## CLi in Immm, #71, -2.25% isotropic strain within the (100) plane
DFT (PBE) results
remark: without LO-TO splitting
maximum zone-center phonon frequency (no LO-TO splitting): 1902 cm⁻¹
expt.: unstrained CLi (Immm): highest zone-centre phonon 1872 cm⁻¹ (powder, Raman at room temperature)

## cubic scandium(III) nitride
DFT (PBEsol) results
DOS at the Fermi level: 0.025 states/eV per atom
G_Hill: 167.2 GPa
Hill-averaged Young's modulus: 397.9 GPa
C11: 429.4 GPa
C12: 106.5 GPa
C44: 171.1 GPa

## AlB₂N₃ in Cm, #8, 4 GPa
rev-vdW-DF2 results
volume: 9 A^3/atom

## AlGaIn₂S₆ in Cm, #8
MACE-MPA-0 (machine-learned potential) results
formation energy per atom: -0.7 eV atom⁻¹

## Mo2SSe3 in P-3m1
GFN1-xTB (tight binding) results
remark: doubtful: it relaxed to a cell whose proportions differ from the given one's by over 8%
volume: 20 A^3/atom

## L12 MnPt3 in Pm-3m
DFT (PBE) results
DOS within ~0.2 eV of EF: 0.762 states/eV per atom
mean carrier speed at the Fermi energy: 4.127 10⁵ m/s
spin polarisation in the vicinity of the Fermi level: 23.15 %
highest spin moment of any atom: 3.701 Bohr magnetons
expt.: ordered moment 3.6 μB (Cu3Au type, for Mn, 77 K, atomically ordered)

## O₄VW in Cmmm, #65
DFT (PBEsol) results
remark: doubtful: it includes the strain energy of another functional's geometry
formation energy per atom: -2.2 eV atom⁻¹

## CuTi₂W₃ in C2, #5, 6 GPa
DFT (PBEsol) results
unit-cell edge length a: 5.092 Å
length of lattice vector b: 7.990 Å
lattice parameter c: 4.941 Å
density: 13.22 g/cc
average nearest-neighbor distance: 2.606 Å
d_min(W–first shell): 2.598 Å

## CoW in Pmma, #51
DFT (PBEsol) results
density: 15.87 g/cc
average nearest-neighbor distance: 2.569 Å
unit-cell edge length a: 4.246 Å
length of lattice vector b: 2.639 Å
lattice parameter c: 4.534 Å
W-site bond length averaged over the 8 nearest neighbours: 2.591 Å

## Cs2HgCl4 in P21
DFT-LDA results
remark: doubtful: it includes the strain energy of another functional's geometry
formation energy per atom: -1.6 eV atom⁻¹

## SeSnTe₂Zn₂ in Cm, #8
MACE-MPA-0 (machine-learned potential) results
volume: 31 A^3/atom

## Al₃O₆Sc in R3̄, #148
HSE03 results
theoretical VBM–CBM gap: 6.8 eV

## FeLiPt₂ in P4/mmm, #123
DFT (PBEsol) results
remark: not the ground state; without LO-TO splitting
maximum zone-center phonon frequency (no LO-TO splitting): 438 cm⁻¹

## NaCl-type copper monoxide, 8 GPa
DFT (PBEsol) results
unit-cell edge length a: 4.126 Å
density: 7.523 g/cc
average nearest-neighbor distance: 2.063 Å
d_min(O–first shell): 2.063 Å
maximum first-shell bond length around oxygen: 2.063 Å
volume change: -3.516 %
expt.: CuO (tenorite, C2/c) at ambient pressure: density 6.4 g/cm³

## Cd₂MgTe₃ in P3m1, #156, -1% isotropic strain within the (0001) plane
DFT (PBEsol) results
unit-cell edge length a: 4.538 Å
lattice parameter c: 11.29 Å
density: 5.213 g/cc
average nearest-neighbor distance: 2.789 Å
d_min(Te–first shell): 2.776 Å
maximum first-shell bond length around tellurium: 2.810 Å

## Nb2C in P-3m1
r2SCAN meta-GGA results
DOS within ~0.2 eV of EF: 0.343 states/eV per atom
mean carrier speed at the Fermi energy: 3.346 10⁵ m/s

## In3GaSe2S2 in P3m1, +3% biaxial strain in the (0001) plane, other dimensions held
PBE+D3 results
theoretical VBM–CBM gap: 0.3 eV

## GaNaTe₂ in I4̄2d, #122
r2SCAN meta-GGA results
effective mass of electrons: 0.24 mₑ

## Ni₇Si₄ in P6̄m2, #187, +0.5% isotropic strain within the (0001) plane
WC results
DOS within ~0.4 eV of EF: 0.485 states/eV per atom

## Cl₄CuI₂Sr₂ in I4/mmm, #139, 3 GPa
DFT-LDA results
DOS within ~0.2 eV of EF: 0.300 states/eV per atom

## cubic O₆Pb₂ScTa
r2SCAN meta-GGA results
density: 9.048 g/cc
average nearest-neighbor distance: 2.174 Å
unit-cell edge length a: 8.146 Å
shortest Pb nearest-neighbor distance: 2.880 Å
expt.: a = 8.136 Å (powder X-ray diffraction)

## orthorhombic LaTiO3 in Pnma, -1.5% biaxial strain in the (001) plane
DFT (PBEsol) results
theoretical VBM–CBM gap: 0.0 eV
expt.: unstrained LaTiO3 (orthorhombic perovskite, Pnma): band gap 0.2 eV (Mott gap)

## CuCo2O2S2 in Imma, +0.5% uniaxial strain along [001]
DFT (PBEsol) results
unit-cell edge length a: 5.855 Å
length of lattice vector b: 6.490 Å
lattice parameter c: 8.492 Å
density: 5.713 g/cc
average nearest-neighbor distance: 2.020 Å
d_min(Cu–first shell): 2.071 Å

## C₃GeSi₆ in Cm, #8
GFN1-xTB (tight binding) results
volume: 15 A^3/atom